First-principles data

Compound & Symmetry & measured & Theory & Result \\
\hline
RbLiPu$_2$Br$_8$ & P2/m, monoclinic & - & r²SCAN+rVV10 & site-projected magnetic moment of Pu 4.79 μ_B \\
SrEuAu$_2$Sb$_2$ & P$\bar{3}$m1, trigonal & - & r²SCAN+rVV10 & site-projected magnetic moment of Eu 6.88 μ_B \\
Rh$_2$PdSn & I4/mmm, tetragonal & - & r2SCAN & site-projected magnetic moment of Rh 0.25 μ_B; site-projected magnetic moment of Pd 0.20 μ_B \\
Na$_5$PuO$_6$ & C2/m, monoclinic & - & r2SCAN & site-projected magnetic moment of Pu 1.18 μ_B \\
RbKAgF₄ (rubidium potassium silver fluoride) & Cmcm & - & r2SCAN & site-projected magnetic moment of Ag 0.56 μ_B \\
KCr(CO$_3$)$_2$ & R$\bar{3}$, rhombohedral & - & r²SCAN+U & site-projected magnetic moment of Cr 2.47 μ_B \\
Y$_2$CoF$_8$ & C2/m, monoclinic & - & r²SCAN+U & site-projected magnetic moment of Co 2.60 μ_B \\
TiCrGe & P$\bar{6}$2m, hexagonal & - & r2SCAN & site-projected magnetic moment of Ti -0.71 μ_B; site-projected magnetic moment of Cr 2.46 μ_B \\
MgHfCu$_2$ & P4/mmm, tetragonal & - & r2SCAN & site-projected magnetic moment of Hf 0.15 μ_B \\
Ni$_4$Rh$_3$Cu & I4/mmm, tetragonal & - & r2SCAN & site-projected magnetic moment of Ni 0.95 μ_B; site-projected magnetic moment of Cu 0.15 μ_B \\
YbCmS3 & Cmcm & - & r2SCAN & site-projected magnetic moment of Yb -0.71 μ_B; Cm local moment m$_{Cm}$ 6.70 μ_B \\
Co$_3$RhPt$_4$ & Pmma, orthorhombic & - & r2SCAN & site-projected magnetic moment of Rh 0.84 μ_B \\
MnNiSi & Pnma & ordered moment = 2.61 μB (for Mn, neutron powder diffraction) & r2SCAN & site-projected magnetic moment of Mn 3.15 μ_B; site-projected magnetic moment of Ni 0.10 μ_B; site-projected magnetic moment of Si -0.11 μ_B \\
WMoCr$_2$ & P4/mmm, tetragonal & - & r2SCAN & site-projected magnetic moment of W -0.21 μ_B; site-projected magnetic moment of Mo -0.27 μ_B; site-projected magnetic moment of Cr 0.43 μ_B \\
La3Ir4Sn4 & I-43m & - & r2SCAN & site-projected magnetic moment of La 0.13 μ_B; site-projected magnetic moment of Ir 0.06 μ_B \\
CeMnSe3 & P21/m & - & r2SCAN & site-projected magnetic moment of Ce 0.67 μ_B; site-projected magnetic moment of Mn 4.18 μ_B \\
Ag$_2$CdPuO$_6$ & R$\bar{3}$, rhombohedral & - & r2SCAN & site-projected magnetic moment of Ag 0.16 μ_B; site-projected magnetic moment of Pu 1.09 μ_B; site-projected magnetic moment of O 0.06 μ_B \\
RbTlPaCl$_6$ & P$\bar{3}$1c, trigonal & - & r²SCAN+rVV10 & site-projected magnetic moment of Pa 0.93 μ_B \\
Y$_3$In & P6$_3$/mmc, hexagonal & - & r2SCAN & site-projected magnetic moment of Y 0.38 μ_B; site-projected magnetic moment of In -0.10 μ_B \\
Cs$_3$VCl$_6$·4H$_2$O & Immm, orthorhombic & - & r²SCAN+U & site-projected magnetic moment of V 1.54 μ_B \\
MgCrAu6 & P4/mmm & - & r2SCAN & site-projected magnetic moment of Cr 3.92 μ_B \\
Fr$_3$NpF$_6$ & C2/m, monoclinic & - & r2SCAN & site-projected magnetic moment of Np 3.43 μ_B \\
Co$_2$NpCl$_8$ & C2/c, monoclinic & - & r²SCAN+U+rVV10 & site-projected magnetic moment of Co 2.67 μ_B; site-projected magnetic moment of Np -2.88 μ_B \\
Ra$_2$Eu(BO$_3$)$_2$ & C2/m, monoclinic & - & r2SCAN & site-projected magnetic moment of Eu 6.70 μ_B \\